First-principles data

formula, space group, system, functional, remark, result, measured
rhombohedral Al2 B6 Co1, "R-3m, no. 166", -, PBEsol, -, enthalpy of formation -0.04 eV per atom, -
Heusler Ru2HfSn, -, -, MACE-MPA-0 (machine-learned potential), -, longitudinal wave velocity of the polycrystalline aggregate 5.372 km/s; aggregate shear-wave velocity V_S 2.913 km/s; Debye temperature (elastic) 380.5 K, -
rhombohedral Hf2 S6 Zr1, "R-3, no. 148", "under biaxial strain of +2% in the (0001) plane, other dimensions fixed", SevenNet-0+D3(BJ) (machine-learned potential), without LO-TO splitting, highest optical phonon frequency at Γ 328 cm-1, -
cubic B6 La1, "Pm-3m, no. 221", -, PBE, without LO-TO splitting, highest optical phonon frequency at Γ 1259 cm-1, "highest zone-centre phonon 1256 cm⁻¹ (single crystal, A1g mode, highest of the Raman-active modes, Raman scattering)"
Ga4As3Sb, Pmm2, -, r2SCAN, -, K_0 67 GPa, -
rhombohedral ordered MgS0.2Te0.8, "R3m, no. 160", -, LDA, -, atomic volume 30.2 Å^3/atom, -
orthorhombic Ca1 Cd1 O4 Zn2, "Amm2, no. 38", -1.5% (010) biaxial strain, PBEsol+SOC, -, directionally averaged hole effective mass (harmonic mean) 0.606 m0, -
Sc2Ge2Te5, P-3m1, -, LDA, -, K_0 41 GPa, -
trirutile-type MgTa2O6, -, uniaxial [001] strain of +0.8%, HSE06@PBE, -, theoretical electronic band gap 4.76 eV, unstrained MgTa2O6 (P42/mnm): band gap 4.28 eV (absorption edge in optical transmission)
cubic C, "Ia-3, no. 206", -1.2% (110) biaxial strain, r2SCAN, -, directionally averaged hole effective mass (harmonic mean) 0.459 m0; E_strain 6.156 meV per atom; average in-plane stress (σ_xx + σ_yy)/2 (tensile > 0) -14.60 GPa, "unstrained C (diamond, Fd-3m): hole mass 0.75 m_e (298 K)"
rhombohedral ordered In0.6Ga0.4P0.4As0.6, "R3m, no. 160", pressure: 1 GPa, rev-vdW-DF2, -, atomic volume 25.6 Å^3/atom, -
ScAlO3, Pm-3m, -, PW91, -, atomic volume 9.7 Å^3/atom, ScAlO3 (Pnma): volume 9.30 Å³/atom (diffraction)
InSbO4, P3121, -, PBEsol, -, atomic volume 16.6 Å^3/atom, -
NiAl, P4/mmm, on the lattice of TiAl, PBEsol, -, density of states N(E) averaged over approximately E_F ± 0.2 eV 0.660 states/eV per atom; mean magnitude of the group velocity on the Fermi surface 4.607 10⁵ m/s; max. atomic spin moment m_s 0.000 μ_B; direction-averaged ω_p 5.703 eV; in-plane Drude plasma frequency 4.959 eV; intraband plasma frequency ω_p (E ∥ c) 6.956 eV, -
MnFe2Ni9, P4/mmm, "+1% biaxial strain in the (001) plane, other dimensions held", PBEsol, -, net magnetization 1.19 μB per atom, -
monoclinic ordered Ge0.4Si0.6, "C2/m, no. 12", +2% (001) biaxial strain, GFN1-xTB (tight binding), -, atomic volume 23.4 Å^3/atom, -
trigonal Cr1 N4 Ti2 W1, "P-3m1, no. 164", constrained to the WMo2CrN4 lattice, PBE, -, spin polarization ratio near the Fermi energy -25.51 %; max. atomic spin moment m_s 1.714 μ_B, -
FeB-type YNi, -, -, MACE-MPA-0 (machine-learned potential), -, atomic volume 20.3 Å^3/atom, volume 20.34 Å³/atom (diffraction)
Ba8NBi4F, C2/m, -, LDA, doubtful: the gap is so narrow that the bands may be inverted, effective mass of electrons 0.13 m0, -
monoclinic Nb3 O8 V1, "P2/m, no. 10", -4.5% (001) biaxial strain, SevenNet-0 (machine-learned potential), -, atomic volume 11.8 Å^3/atom, -
rock-salt SnAs, Fm-3m, -, r2SCAN+rVV10, -, density of states N(E) averaged over approximately E_F ± 0.2 eV 0.311 states/eV per atom; mean magnitude of the group velocity on the Fermi surface 15.05 10⁵ m/s, -
monoclinic ordered CoNiGe0.5Si1.5, "Pm, no. 6", -, PBE, -, density of states N(E) averaged over approximately E_F ± 0.2 eV 0.391 states/eV per atom, -
NbWMoSi6, Imm2, -, r2SCAN, -, enthalpy of formation -0.40 eV per atom, -
monoclinic Bi4 Sb2 Te9, "C2/m, no. 12", "under biaxial strain of +4.5% in the (001) plane, other dimensions fixed", PBE+D3(BJ), -, average nearest-neighbor distance ⟨d_NN⟩ 3.117 Å; smallest first-neighbour distance of bismuth 3.114 Å; maximum distance from Bi to its first-shell neighbors 3.301 Å, -
Ge3Si7, Imm2, -, PBE, -, directionally averaged hole effective mass (harmonic mean) 0.172 m0, -
monoclinic Ag1 F2 Li1, "Cm, no. 8", -, PET-MAD-S 1.6 (machine-learned potential), -, lowest zone-center optical phonon frequency (negative if imaginary) 32.32 cm-1, -
cubic Ca1 Cl3 Rb1, "Pm-3m, no. 221", -, PBE, -, lowest zone-center optical phonon frequency (negative if imaginary) 13.94 cm-1, -
rhombohedral Ag3 Au1 In1, "R3m, no. 160", -, PBEsol, doubtful, density of states N(E) averaged over approximately E_F ± 0.2 eV 0.324 states/eV per atom, -
realgar (AsS), -, +1.8% [010]/[001] shear strain, LDA, -, effective mass of electrons 0.79 m0, -
monoclinic ordered Sn0.25Ge0.75S0.5Se0.5, "Pm, no. 6", -, PBEsol, -, directionally averaged hole effective mass (harmonic mean) 0.372 m0, -
monoclinic Ga6 S1 Se5, "Cm, no. 8", -, PET-OMat-S+D3(BJ) (machine-learned potential), -, Hill shear modulus 19.49 GPa; modulus of elasticity (Hill average) 48.68 GPa, -
Ce3TiO8, P4/mmm, -, PBE, -, effective mass of electrons 1.96 m0, -